PET-MAD-S 1.6 (machine-learned potential) run on NbHfCN (P3m1, no. 156) (remark: without LO-TO splitting) finished: highest zone-center phonon frequency = 699 cm⁻¹
vdW-DF-C09 run on zinc-blende InP (F-43m), +1.5% biaxial strain in the (001) plane, other dimensions held finished: energy relative to the unstrained cell = 5.006 meV/atom, mean in-plane stress, positive in tension = 1.983 GPa
SCAN run on CsCl-type potassium iodide finished: hole mass (harmonic mean over directions) = 0.829 m_e
r²SCAN run on ZrHfCN (P4/mmm) finished: elastic Debye temperature = 631.2 K
GGA-PBEsol run on wurtzite zinc monoxide (P63mc, no. 186) finished: density = 5.697 g/cm³, mean distance to the nearest neighbour = 1.973 Å, lattice constant a = 3.238 Å, lattice constant c = 5.226 Å, shortest distance from Zn to another atom = 1.973 Å [lab value: density = 5.6 g/cm³ (pigment), a = 3.249, c = 5.205 Å (wurtzite, synthetic)]
PBE+D3 run on Cd2SSe (P-4m2, no. 115) finished: volume = 26.6 Å³ per atom
GGA-PBEsol run on Li8Te3S (Pm-3m) finished: longitudinal speed of sound in a polycrystal = 4.309 km/s, transverse speed of sound in a polycrystal = 2.610 km/s, elastic Debye temperature = 314.5 K
GGA-PBEsol run on antifluorite dilithium selenide, pressure: 1.5 GPa finished: computed smallest direct gap = 3.546 eV
GW (G0W0 from PBEsol) run on wurtzite aluminium nitride (P63mc, no. 186), uniaxial [11-20] strain of -2.25% finished: computed smallest direct gap = 5.963 eV [lab value: unstrained AlN (wurtzite, P63mc): band gap = 6.3 eV (298 K)]
HSE06@PBE run on cubic boron monoarsenide (F-43m, no. 216), uniaxial [001] strain of +0.8% finished: computed band gap = 1.75 eV [lab value: unstrained BAs (F-43m): band gap = 1.8 eV (approximate value)]
GW (G0W0 from PBE) run on SiGe (P-3m1), +1.2% uniaxial strain along [0001] finished: computed smallest direct gap = 0.784 eV
LDA run on Al2GaP2As (P3m1, no. 156), +3% (0001) biaxial strain, out-of-plane dimension fixed finished: mean electron effective mass = 0.12 electron masses
PET-MAD-S 1.6 (machine-learned potential) run on ZnMgO2 (P4/mmm, no. 123), (110) plane strained biaxially by +1.6% finished: volume = 9.7 Å³ per atom
HSE06@PBE run on zinc-blende boron monophosphide, pressure: 20 GPa finished: computed band gap = 1.83 eV [lab value: BP (zinc blende, F-43m) at ambient pressure: band gap = 2.0 eV]
GGA-PBE run on GaAlF6 (R-3, no. 148) finished: mean electronic relative permittivity = 2.101, long-wavelength refractive index (mean over directions) = 1.450, birefringence (extraordinary less ordinary index) = 0.003
r²SCAN run on wurtzite ZnS (P63mc), -3% biaxial strain in the (11-20) plane, other dimensions held finished: hole mass (harmonic mean over directions) = 0.458 m_e [lab value: unstrained ZnS (P63mc): hole mass = 1.4 m_e (along c, top)]
r²SCAN run on indium(II) telluride-II, pressure: 1.5 GPa finished: density of states within about 0.2 eV of the Fermi level = 0.465 states/eV per atom, mean Fermi velocity = 9.726 10⁵ m/s
GGA-PBEsol run on CsCl-type RuSc finished: Poisson's ratio (Hill average) = 0.335, longitudinal speed of sound in a polycrystal = 5.542 km/s, transverse speed of sound in a polycrystal = 2.761 km/s, elastic Debye temperature = 366.7 K
GGA-PBEsol run on AlPt (Pnma, no. 62), fixed PtSi cell finished: mean distance to the nearest neighbour = 2.470 Å, mean distance from the Al site to its 8 nearest neighbours = 2.603 Å
PET-MAD-S 1.6 (machine-learned potential) run on antifluorite dimagnesium stannide finished: volume = 25.6 Å³ per atom [lab value: volume = 25.80 Å³/atom (diffraction)]
PET-OMAD-S (machine-learned potential) run on elemental chromium (Cr) (Im-3m, no. 229), pressure: 4 GPa finished: longitudinal speed of sound in a polycrystal = 7.076 km/s, transverse speed of sound in a polycrystal = 3.524 km/s, elastic Debye temperature = 530.5 K [lab value: Cr (Im-3m) at ambient pressure: longitudinal speed of sound = 6.5 km/s (298 K), transverse speed of sound = 4.03 km/s (isotropic), Debye temperature = 630 K (calorimetric, low-temperature limit)]
GGA-PBEsol run on LaAgSb2 (P4/nmm), at 4 GPa finished: bulk modulus = 88 GPa [lab value: LaAgSb2 (tetragonal ZrCuSiAs-type, P4/nmm): bulk modulus = 67.5 GPa (powder, 300 K, synchrotron XRD under pressure)]
PET-OMAD-S (machine-learned potential) run on K4H3Cl (Pm-3m, no. 221) finished: transverse speed of sound in a polycrystal = 2.580 km/s, elastic Debye temperature = 288.9 K
GGA-PBEsol run on InB3P4 (P-43m, no. 215) finished: longitudinal speed of sound in a polycrystal = 7.751 km/s, transverse speed of sound in a polycrystal = 4.550 km/s, elastic Debye temperature = 614.4 K
LDA run on dipotassium monosulfide (K2S) (Fm-3m, no. 225), pressure: 6 GPa finished: computed smallest direct gap = 3.165 eV
SCAN run on AlGa2InAs4 (P-4m2, no. 115) finished: hole mass (harmonic mean over directions) = 0.119 m_e
GGA-PBE run on B2 ScCu (Pm-3m) (remark: doubtful) finished: mean Fermi velocity = 4.993 10⁵ m/s
r²SCAN run on rock-salt LuS (Fm-3m), -0.75% biaxial strain in the (001) plane finished: density of states within about 0.2 eV of the Fermi level = 0.395 states/eV per atom, mean Fermi velocity = 9.743 10⁵ m/s, Drude plasma energy (mean over directions) = 7.471 eV, Drude plasma energy (in the basal plane) = 7.495 eV, Drude plasma energy (along c) = 7.423 eV, resistivity times mean free path, ρλ (mean over directions) = 9.299 10⁻¹⁶ Ω m²
r²SCAN run on W2Mo (P-3m1) finished: density of states within about 0.2 eV of the Fermi level = 0.446 states/eV per atom, mean Fermi velocity = 8.255 10⁵ m/s, Drude plasma energy (mean over directions) = 7.819 eV, Drude plasma energy (in the basal plane) = 7.778 eV, Drude plasma energy (along c) = 7.901 eV, resistivity times mean free path, ρλ (mean over directions) = 7.786 10⁻¹⁶ Ω m²
GGA-PBEsol run on MoNb (P4/nmm, no. 129), SL with (m, n) = (4, 4) finished: formation energy = -0.05 eV per atom
LDA run on HfTaC2 (P4/mmm, no. 123), fixed TaNbC2 cell finished: bulk modulus = 384 GPa
GGA-PBEsol run on NiCoMo2 (Pmmm, no. 47) finished: volume = 12.6 Å³ per atom